Relaxed structures from a DFT study of 2H-MoSe2 (P63/mmc) with S on 2.08% of the Se sites (6.7×10²⁰ cm⁻³); bulk layered crystal, periodic array of neutral dopants, at the undoped r2SCAN+rVV10 lattice

They can include metastable forms, forms that only their symmetry keeps from distorting, and reference structures, such as a clean host or a free molecule. Many lattices were held, and may come from another functional.

A doped cell (24 Mo, 1 S and 47 Se atoms), relaxed in r2SCAN+rVV10 on the undoped crystal's lattice:
72
Lattice="9.916 -5.725 0 0 -11.45 0 0 0 -13.0926" pbc="T T T"
Se 6.611 -13.363 -11.475
Se 1.654 -10.501 -11.476
Se 4.958 -10.5 -11.476
Se 8.263 -10.5 -11.476
Se 0 -7.637 -11.476
Se 3.305 -7.638 -11.476
Se 6.611 -7.637 -11.476
Se 1.653 -4.775 -11.476
Se 4.958 -4.775 -11.476
Se 8.263 -4.775 -11.476
Se 0 -1.912 -11.475
Se 3.305 -1.912 -11.476
Mo 4.958 -12.408 -9.816
Mo 8.264 -12.409 -9.815
Mo 0 -9.546 -9.818
Mo 3.305 -9.546 -9.815
Mo 6.611 -9.546 -9.815
Mo 1.652 -6.684 -9.815
Mo 4.958 -6.683 -9.816
Mo 8.264 -6.682 -9.815
Mo 0 -3.821 -9.816
Mo 3.305 -3.821 -9.816
Mo 6.612 -3.821 -9.815
Mo 1.653 -0.957 -9.815
Se 6.611 -13.363 -8.156
Se 1.65 -10.498 -8.154
Se 4.958 -10.5 -8.156
Se 8.264 -10.5 -8.156
Se 0 -7.641 -8.154
Se 3.305 -7.638 -8.156
Se 6.611 -7.637 -8.156
Se 1.653 -4.775 -8.156
Se 4.958 -4.775 -8.156
Se 8.266 -4.773 -8.154
Se 0 -1.912 -8.156
Se 3.305 -1.912 -8.156
Se 6.629 -15.26 -4.931
Se 1.645 -12.381 -4.931
Se 4.959 -12.397 -4.937
Se 8.273 -12.412 -4.932
Se 3.287 -9.535 -4.932
Se 6.611 -9.534 -4.936
Se 1.643 -6.687 -4.931
Se 4.957 -6.672 -4.936
Se 8.272 -6.656 -4.932
Se 0 -3.808 -4.937
Se 3.305 -3.809 -4.936
S 0 -9.534 -4.767
Mo 8.287 -16.2 -3.263
Mo 6.611 -13.351 -3.273
Mo 3.304 -13.347 -3.277
Mo 1.629 -10.474 -3.264
Mo 4.954 -10.488 -3.278
Mo 8.267 -10.492 -3.278
Mo 0 -7.654 -3.263
Mo 3.305 -7.627 -3.273
Mo 6.613 -7.621 -3.277
Mo 1.65 -4.766 -3.278
Mo 4.962 -4.764 -3.277
Mo 0 -1.9 -3.273
Se 6.612 -15.259 -1.614
Se 1.652 -12.396 -1.614
Se 4.956 -12.395 -1.616
Se 8.264 -12.398 -1.614
Se 0 -9.534 -1.568
Se 3.304 -9.534 -1.614
Se 6.611 -9.534 -1.62
Se 1.652 -6.673 -1.614
Se 4.96 -6.67 -1.615
Se 8.264 -6.671 -1.614
Se 0 -3.812 -1.616
Se 3.305 -3.809 -1.62
